Simulation summary

According to SevenNet-l3i5 (machine-learned potential), PtCo₅Fe₆ in Pmmm (remark: doubtful: it relaxed to a cell whose proportions differ from the given one's by over 8%) has a G_Hill of 46.27 GPa, an isotropic Young's modulus in the Voigt–Reuss–Hill (VRH) scheme of 124.4 GPa, a Poisson's ratio ν_H in the Hill approximation of 0.344, a polycrystalline longitudinal sound velocity of 4.439 km s⁻¹, a shear sound speed (polycrystalline) of 2.163 km s⁻¹ and a Debye temperature derived from elastic moduli of 320.2 K.
At the rev-vdW-DF2 level, GaB₅N₃P₃ in P6̄m2 shows a harmonic mean of the directional hole effective masses of 0.189 mₑ.
At the GGA-PBEsol level, AlGa₅N₆ in P3m1 shows a mean atomic volume of 11.2 Å^3/atom.
According to r²SCAN+rVV10, SnGeSi₂O₈ in C2 (+0.8% uniaxial strain along [100]) has a conduction-band effective mass of 0.54 mₑ.
At the GGA-PBEsol level, zeta phase Zn₁₃Fe shows a near-Fermi-level density of states (DOS, window half-width ≈ 0.4 eV) of 0.282 states/eV per atom.
According to PET-OMat-S (machine-learned potential), AlSb (aluminum antimonide) in I4̄m2 has a mean atomic volume of 23.6 Å^3/atom. Measurements on AlSb (F-43m) find a volume of 28.86 Å³/atom (diffraction).
According to PBEsol+D3, a 2D form of As₂S₃ (diarsenic trisulfide) (+2% uniaxial strain in its plane, at right angles to a shortest lattice vector, other dimensions held) has a strain energy of 2.528 meV/atom and a σ_2D (uniaxial, tensile positive) of 0.862 N/m.
At the GGA-PBEsol level, Mo₂NbTi in Imm2 (+1.6% biaxial strain in the (001) plane) shows a mean atomic volume of 16.1 Å^3/atom.
According to r²SCAN+rVV10, SnZnO₂ in P4mm (at 4 GPa) has a calculated direct band gap of 1.619 eV.
At the WC level, rock-salt zinc telluride shows a formation enthalpy of -0.10 eV per atom. Measurements on ZnTe (F-43m) find a formation enthalpy of -119 kJ/mol, or -0.618 eV per atom (at 298 K).
According to WC, Cu₃NiAs₂ in P4̄m2 has a near-Fermi-level density of states (DOS, window half-width ≈ 0.2 eV) of 0.408 states/eV per atom.
According to optB88-vdW, WC-type niobium mononitride (+2% biaxial strain in the (0001) plane, other dimensions held) (remark: without LO-TO splitting) has a highest phonon wavenumber at q = 0 (without LO–TO splitting) of 482 cm^-1.
At the GGA-PBE level, NiCo₂RuSi₈ in R3m (-3% uniaxial strain along [1-100]) shows a mean atomic volume of 13.4 Å^3/atom.
According to GGA-PBEsol, NbHf₃S₈ in Pm3̄m (at 4.5 GPa) has a calculated band gap of 0.00 eV.
At the GGA-PBE level, WHfO₅ in I4mm shows a formation enthalpy of -2.60 eV per atom.
According to DFT-LDA, a sheet of GeSb2Se2Te2 (on the lattice of SnSb2Se2Te2) has an average nearest-neighbor distance of 2.868 Å, a distance between the outermost atomic planes of 10.08 Å and an average distance from the Ge site to its 6 nearest neighbors of 2.921 Å.